At the DFT-r2SCAN level, tetragonal Ag2BaGeS4 (I-42m, tetragonal) shows a V/N of 23.7 Å3/atom. Measurements on it find a volume of 23.36 Å³/atom (diffraction).
At the r2SCAN+U level, hexagonal Li2Ni3F8 (P63mc, hexagonal) (remark: the magnetic order is undecided) shows a maximum magnetic moment on an individual atom of 1.74 Bohr magnetons, a volume magnetization μ_0M of 0.00 T and an energetic preference for ferromagnetism over the lowest-lying alternative ordering of 0.0 meV per magnetic atom.
According to DFT-HSE06, monoclinic ZnGeI4 (Pm, monoclinic) has a theoretical band-gap energy of 3.02 eV.
At the DFT-r2SCAN level, orthorhombic PbMgCdO4 (Cmc21, orthorhombic) shows a calculated density of 7.98 g/cm^3, an energy above the convex hull of competing phases of 60 meV atom⁻¹ and an atomisation energy per atom of 4.02 eV atom⁻¹.
At the DFT-r2SCAN level, rhombohedral RaSr2TeO6 (R3m, rhombohedral) shows a theoretical band-gap energy of 3.96 eV.
At the DFT-HSE06 level, tetragonal Cu2InAlS4 (I-42m, tetragonal) shows a magnetic moment of 0.00 Bohr magnetons per atom.
At the DFT-r2SCAN level, rhombohedral Ba7CaYFe (R-3m, rhombohedral) shows a calculated density of 3.51 g/cm^3 and an atomisation energy per atom of 2.46 eV atom⁻¹.
According to HSE06+D3, LaTiO2N (P212121) has a magnetic moment of 0.00 Bohr magnetons per atom.
At the DFT-r2SCAN level, NiAs-type rhodium monotelluride shows a shear modulus of elasticity of 38 GPa and a Young's modulus of 104 GPa.
At the r2SCAN+rVV10 level, trigonal indium(III) hydroxide (P31m, trigonal) shows a V/N of 9.8 Å3/atom.
At the a test of r2SCAN+U's magnetic order (no splitting calculated) level, triclinic CdFe(CO3)2 (P-1, triclinic) shows a mean AM spin splitting at the HSE06 level of 0.000 eV.
According to r2SCAN+rVV10, trigonal Bi2GaTe3Cl3 (P-3, trigonal) (no spin) has a theoretical band-gap energy of 1.74 eV.
According to DFT-r2SCAN, monoclinic NaSr2IO6 (P21/c, monoclinic) has a V/N of 13.6 Å3/atom.
At the r2SCAN+rVV10 level, rhombohedral InRhI6 (R-3, rhombohedral) shows a V/N of 33.6 Å3/atom.
According to DFT-r2SCAN, monoclinic CoPt4SnSe12 (C2/m, monoclinic) has a ΔH_f of -0.42 eV atom⁻¹.
At the DFT-r2SCAN level, cubic YRh2Sn (Fm-3m, cubic) shows a calculated density of 9.50 g/cm^3, an atomisation energy per atom of 5.38 eV atom⁻¹ and a Fermi-level density of states of 0.49 per eV per atom.
At the DFT-r2SCAN level, tetragonal GdPdAl3 (I4mm, tetragonal) shows a magnetic moment of 0.00 Bohr magnetons per atom.
According to DFT-r2SCAN, LiScSn (P63/mmc) has a maximum magnetic moment on an individual atom of 0.10 Bohr magnetons, a volume magnetization μ_0M of 0.02 T, an abs(P(E_F)) of 13 % and an energetic preference for ferromagnetism over the lowest-lying alternative ordering of 1.3 meV per magnetic atom.
At the r2SCAN+U level, Ra2TiReO6 (C2) shows a magnetic moment of 0.00 Bohr magnetons per atom.
According to DFT-r2SCAN, hexagonal Ta3ReS6 (P6322, hexagonal) has an energy above the convex hull of competing phases of 42 meV atom⁻¹ and a Fermi-level density of states of 0.03 per eV per atom.
At the DFT-HSE06 level, Lu3O4Cl (Cm) shows a magnetic moment of 0.00 Bohr magnetons per atom.
According to DFT-PBE, cubic CaPb3 (Pm-3m, cubic) has a theoretical band-gap energy of 0.00 eV. Experiment gives CaPb3 (Pm-3m) a band gap of 0 eV (L1_2, a metal, no gap).
According to DFT-PBE, rhombohedral Li2La2CS2 (R-3m, rhombohedral) has a ΔH_f of -1.19 eV atom⁻¹.
At the DFT-r2SCAN level, tetragonal Rb3CuF5 (I4/mcm, tetragonal) shows a calculated density of 4.07 g/cm^3, an energy above the convex hull of competing phases of 119 meV atom⁻¹ and an atomisation energy per atom of 3.67 eV atom⁻¹.
At the DD-r2SCANH with spin-orbit coupling level, orthorhombic bismuth(III) sulfide (Pnma, orthorhombic) shows a theoretical band-gap energy of 1.18 eV. As measured, it has a band gap of 1.3 eV (298 K).
According to PBE linear response, mean field, cubic Fe3Co4Si (Im-3m, cubic) (transition: Curie) has a mean-field Curie temperature from linear-response theory of 1934 K.
At the DFT-r2SCAN level, hexagonal Pa2NiPTe (P63/mmc, hexagonal) shows a calculated density of 10.57 g/cm^3, an energy above the convex hull of competing phases of 23 meV atom⁻¹, an atomisation energy per atom of 5.63 eV atom⁻¹ and a Fermi-level density of states of 0.88 per eV per atom.
At the r2SCAN+U level, tetragonal chromium(III) arsenate (I41md, tetragonal) shows a V/N of 9.6 Å3/atom.
According to DFT-r2SCAN, monoclinic LiAlSiS4 (Pc, monoclinic) has a ΔH_f of -1.15 eV atom⁻¹.
According to DFT-r2SCAN, orthorhombic ThTaN3 (Pnma, orthorhombic) has a V/N of 13.1 Å3/atom.
According to r2SCAN+U, trigonal KAgFe2O4 (P-3m1, trigonal) has a magnetic moment of 0.00 Bohr magnetons per atom.
At the DFT-r2SCAN level, LaMg2Ni7B2 (R-3m) shows a ΔH_f of -0.32 eV atom⁻¹.